r2SCAN predicts that CuScSi2 [P4/nmm] has a magnetic moment of 0.00 μB/atom.

r2SCAN gives strontium metaborate [Pbcn] a density of 3.34 g/cm³, an energy above competing phases of 7 meV/atom and a cohesive energy of 6.56 eV/atom.

HSEsol predicts that As2SrZn2 [I4/mmm] has a formation energy of -0.72 eV/atom.

r2SCAN gives cadmium orthovanadate [C2/m] a formation energy of -2.00 eV/atom.

Experimentally, IrO2 (P42/mnm) has a formation enthalpy of -250 kJ/mol. r2SCAN predicts that IrO2 [P42/mnm] has a formation energy of -0.95 eV/atom.

r2SCAN gives SiSn2Zr6 [P-62m] a magnetic moment of 0.00 μB/atom.

r2SCAN predicts that CoF6Pd [R-3] has a formation energy of -1.82 eV/atom.

HSE06 gives BrFHg4O2 [C2] a computed band gap of 1.81 eV.

r2SCAN+rVV10 predicts that Al2Fe2H3O8 [Pm] has a formation energy of -2.01 eV/atom.

r2SCAN+rVV10 gives Be3F9Sb [R3] a density of 3.07 g/cm³, an energy above competing phases of 126 meV/atom and a cohesive energy of 4.81 eV/atom.

HSE06 predicts that NaLaS4 [P4/nbm] has a computed band gap of 2.20 eV.

r2SCAN+rVV10 gives Tl2TcI6 [Fm-3m] a largest atomic moment of 2.29 μB, a magnetisation of 0.00 T and a lead of parallel spins over the best other order of -22 meV per magnetic atom.

r2SCAN+U gives RbFe(SO4)2 [P-3] a largest atomic moment of 4.07 μB, a magnetisation of 0.00 T and a lead of parallel spins over the best other order of -4 meV per magnetic atom.

r2SCAN gives NSeU [P4/nmm] a largest atomic moment of 1.07 μB, a magnetisation of 0.22 T, a size of the spin polarisation at Fermi level of 100 % and a lead of parallel spins over the best other order of 26 meV per magnetic atom.

a Pourbaix diagram (r2SCAN+U, with tabulated energies of ions and oxides) gives ferroferric oxide [I41/amd] (pH: 7) a driving force to decompose in water at pH 7 and 1.23 V of 0.16 eV per atom, a share of its atoms other than O and H that dissolve or leave as gas at pH 7 and 1.23 V of 0.0 % and a volume of the solids with oxygen that it turns into at pH 7 and 1.23 V, over its own of 1.0.

r2SCAN+U predicts that CoF6K2Pd [P4/mmm] has a density of 4.10 g/cm³ and an energy above competing phases of 9 meV/atom.